* ZnHfN2 in P3m1: r2SCAN formation energy per atom -1.17 eV per atom
* B2 KBr: r²SCAN+rVV10 formation energy per atom -1.95 eV per atom; vs experiment: KBr (NaCl type, Fm-3m): formation enthalpy -93.7 kcal/mol, or -2.03 eV/atom (298 K)
* AcCuBi2 in P4/nmm: r²SCAN+rVV10 formation energy per atom -0.62 eV per atom
* MgAuGe in F-43m: PBE formation energy per atom -0.36 eV per atom
* ZnNiF6 in P312: r²SCAN+U formation energy per atom -1.95 eV per atom
* Li2SO4·H2O in P21: r²SCAN+rVV10 formation energy per atom -1.78 eV per atom; vs experiment: formation enthalpy -414.2 kcal/mol for Li2SO4(H2O) (298 K)
* LiLaBr4 in I41/a: r²SCAN+rVV10 formation energy per atom -2.08 eV per atom
* Cs2Ni3Se4 in Fmmm: r2SCAN formation energy per atom -0.78 eV per atom
* LiV2TcO9 in P4/n: r2SCAN formation energy per atom -2.12 eV per atom
* PtSn3SiO4 in R3m: r²SCAN+rVV10 formation energy per atom -1.77 eV per atom
* TlAg2InTe4 in I-42m: r²SCAN+rVV10 formation energy per atom -0.21 eV per atom
* Tl3BiAu2Te4 in C2/m: r²SCAN+rVV10 formation energy per atom -0.20 eV per atom
* CaTlPbBi in Pmmm: r²SCAN+rVV10 formation energy per atom -0.44 eV per atom
* NaLi2S in P-3m1: r2SCAN formation energy per atom -1.04 eV per atom
* MnP-type PdGe: PBEsol formation energy per atom -0.51 eV per atom
* Cs2SbBr4 in I4/mmm: r²SCAN+rVV10 formation energy per atom -1.34 eV per atom
* Pd2PtTl2In in Cmmm: r2SCAN formation energy per atom -0.32 eV per atom
* NaCdAs in Pnma: r²SCAN+rVV10 formation energy per atom -0.49 eV per atom
* Tm2NiAs2 in P63/mmc: r2SCAN formation energy per atom -1.40 eV per atom
* Ba2ZnS3 in Pnma: r2SCAN formation energy per atom -1.96 eV per atom
* ZrS3 in P21/m: r2SCAN formation energy per atom -1.42 eV per atom; vs experiment: formation enthalpy -619.8 kJ/mol, or -1.606 eV/atom (powder, assessed value from Chemical Thermodynamics of Zirconium)
* NiPtS2 in Pmmm: r2SCAN formation energy per atom -0.49 eV per atom
* ThSeS in P21/m: r2SCAN formation energy per atom -2.05 eV per atom
* Ba2NbSbO6 in R3: r²SCAN+rVV10 formation energy per atom -2.74 eV per atom
* Ca2NH in Fd-3m: HSE06 formation energy per atom -0.79 eV per atom
* Li2GeSiO5 in P1: r²SCAN+rVV10 formation energy per atom -2.36 eV per atom
* LiBaInAs2 in P21/c: r²SCAN+rVV10 formation energy per atom -0.98 eV per atom
* Pt3CuBi8 in R-3: r²SCAN+rVV10 formation energy per atom -0.15 eV per atom
* Th2PtGe2 in P63mc: r2SCAN formation energy per atom -1.06 eV per atom
* Lu4Ir2Sb3 in P-3m1: r2SCAN formation energy per atom -1.00 eV per atom
* KGeIF2 in P21/m: r2SCAN formation energy per atom -2.03 eV per atom
* LiMg2Au in Fm-3m: PBEsol formation energy per atom -0.47 eV per atom